MgZn2S3 (P3m1, trigonal) ((0001) plane strained biaxially by +3%, remaining dimensions unchanged) was studied in PET-OMAD-S+D3(BJ) (machine-learned potential), where its strain energy equals 17.68 meV/atom and its average in-plane stress (tensile positive) equals 4.502 GPa. An ultrathin sheet of Sb2Ge3O9 (uniaxial strain of +0.5% in the sheet plane, transverse to the shortest primitive vector) was studied in DFT-LDA, where its strain energy equals 0.064 meV/atom and its uniaxial stress (tension positive) equals 0.087 N/m. Within DFT-LDA, HP3-SiS2 ((001) plane strained biaxially by -0.75%) is found to have a lattice strain perpendicular to the (001) planes of 0.907 %. CoNiB2 (Amm2, orthorhombic) ((001) plane strained biaxially by -3%) was studied in BLYP, where its theoretical electronic band gap equals 0.00 eV. Within AM05, AlBiSc2O6 (R32, rhombohedral) is found to have a theoretical lowest direct bandgap of 1.694 eV. 1T-PtS2 (P-3m1, trigonal) (in the PtSe2 lattice) was studied in DFT-LDA, where its theoretical electronic band gap equals 0.18 eV. Experimentally, unstrained PtS2 (P-3m1) has a band gap of 0.7 eV (powder, quoted from Hulliger). Within DFT (PBEsol), ordered HgS0.6Se0.4 (I-4m2, tetragonal) is found to have a minimum optical phonon frequency ω_min at the Γ point (imaginary modes negative) of 17.01 cm⁻¹. Within DFT (PBE), FePtPdNi (Pmmm, orthorhombic) ((010) plane strained biaxially by -3.6%) is found to have an electronic DOS in a window of about ±0.2 eV centered on the Fermi energy of 0.902 states/eV per atom, an average vF of 3.057 10⁵ m/s, a spin polarization ratio near the Fermi energy of -55.28 %, a largest single-site spin moment (m_max) of 3.124 Bohr magnetons, a strain energy of 33.24 meV/atom and an average in-plane stress (tensile positive) of -11.40 GPa. Within DFT (PBE), orthorhombic MgSiN2 (Pna21) (-1.2% biaxial strain in the (010) plane) is found to have a V/N of 10.8 Å3/atom. Within PET-MAD-S 1.6 (machine-learned potential), ordered AlP0.75As0.25 (Pmm2, orthorhombic) is found to have a minimum optical phonon frequency ω_min at the Γ point (imaginary modes negative) of 103.8 cm⁻¹. Al3P2As (Imm2, orthorhombic) was studied in DFT (r2SCAN), where its V/N equals 21.2 Å3/atom. wurtzite AlSb (P63mc) (-1.2% biaxial strain in the (11-20) plane) was studied in DFT (PBEsol), where its strain energy equals 2.886 meV/atom and its average in-plane stress (tensile positive) equals -1.305 GPa. Within DFT (r2SCAN), Zn2SeTe (R3m) (+1.5% biaxial strain in the (0001) plane) is found to have a minimum optical phonon frequency ω_min at the Γ point (imaginary modes negative) of 49.63 cm⁻¹. MoSi2-type AlAu2 was studied in DFT-LDA, where its electronic DOS in a window of about ±0.2 eV centered on the Fermi energy equals 0.236 states/eV per atom and its average vF equals 12.37 10⁵ m/s. cubic BaTiO3 (Pm-3m, cubic) ((001) plane strained biaxially by +3%, remaining dimensions unchanged) was studied in PBEsol+U, where its conduction-band effective mass equals 0.65 m0. Measurements on BaTiO3 (P4mm) find an electron mass of 6.5 m_e (n-type). ordered AlP0.25Sb0.5As0.25 (Pmm2, orthorhombic) was studied in PET-MAD-S 1.6 (machine-learned potential) (remark: without LO-TO splitting), where its highest Γ-point phonon frequency equals 382 cm⁻¹. Within DFT (PBE), MgCd2SnO4 (Amm2, orthorhombic) is found to have a ΔHf of -1.34 eV per atom. Within PW91, SnHgSeTe (R3m) (remark: doubtful: it includes the strain energy of another functional's geometry) is found to have a ΔHf of -0.20 eV per atom. ordered ZnCl1.5Br0.5 (P3m1, trigonal) was studied in PET-MAD-S 1.6+D3(BJ) (machine-learned potential), where its bulk modulus B equals 27 GPa. TaMo (Cmmm, orthorhombic) was studied in MACE-MPA-0 (machine-learned potential), where its VRH shear modulus G equals 83.33 GPa, its VRH Young's modulus equals 225.5 GPa, its polycrystalline Poisson's ratio ν (Hill average) equals 0.353, its longitudinal acoustic velocity (polycrystalline average) equals 5.184 km/s, its isotropic aggregate VS equals 2.468 km/s and its Debye temperature from elastic wave velocities equals 322.7 K. ordered GaAs0.5Sb0.5 (Pmm2, orthorhombic) was studied in DFT (PBE), where its V/N equals 26.9 Å3/atom. Within PET-OMAD-S (machine-learned potential), ordered GaP0.2Sb0.8 (P4/mmm, tetragonal) (remark: doubtful: it relaxed to a cell whose proportions differ from the given one's by over 8%) is found to have a minimum optical phonon frequency ω_min at the Γ point (imaginary modes negative) of -66.91 cm⁻¹. half-Heusler ScPdSb was studied in DFT (r2SCAN), where its direction-averaged hole mass mh (harmonic mean) equals 0.266 m0, its VRH shear modulus G equals 50.95 GPa, its VRH Young's modulus equals 132.2 GPa, its C11 equals 161.3 GPa and its C12 equals 82.70 GPa. Within DFT (PBEsol), Sc2Ti2O7 (C2/m, monoclinic) (+1.5% [100] uniaxial strain, lateral dimensions fixed) is found to have a minimum optical phonon frequency ω_min at the Γ point (imaginary modes negative) of 104.5 cm⁻¹, a mean clamped-ion dielectric constant of 4.668 and a polarization-averaged long-wavelength refractive index of 2.161. Mg5ZnO6 (P31m, trigonal) (under 20 GPa pressure) was studied in optB88-vdW, where its theoretical electronic band gap equals 2.58 eV. Within DFT-LDA, TiNbGe2 (Amm2, orthorhombic) ((100) plane strained biaxially by -0.75%) (remark: doubtful: it includes the strain energy of another functional's geometry) is found to have a strain energy of -1.221 meV/atom. ordered Ge0.5Sn0.5O2 (P-4m2, tetragonal) was studied in DFT (PBEsol) (remark: doubtful), where its static relative permittivity equals 75.0. NaCl-type SnSe was studied in DFT (PBE), where its bulk modulus B equals 48 GPa. Experiment gives SnSe (alpha-SnSe, GeS type, orthorhombic Pnma) a bulk modulus of 31.1 GPa (synchrotron powder XRD in DAC). Within DFT (PBE), B2 CoFe (+2.4% [001] uniaxial strain, lateral dimensions fixed) is found to have an average nearest-neighbor distance of 2.488 angstrom, a shortest Fe nearest-neighbour distance of 2.488 angstrom and a distance from iron to the furthest atom in its first coordination sphere of 2.488 angstrom. PdAu2In3 (Cmmm, orthorhombic) ((100) plane strained biaxially by -3%, remaining dimensions unchanged) was studied in DFT (PBEsol), where its average in-plane stress (tensile positive) equals -6.543 GPa. Within r2SCAN0, Na2GeO3 (Cmc21) is found to have a theoretical lowest direct bandgap of 6.217 eV. B2 YRh (Pm-3m) (at 8 GPa) was studied in revPBE (remark: doubtful), where its electronic DOS in a window of about ±0.2 eV centered on the Fermi energy equals 0.512 states/eV per atom and its average vF equals 4.975 10⁵ m/s.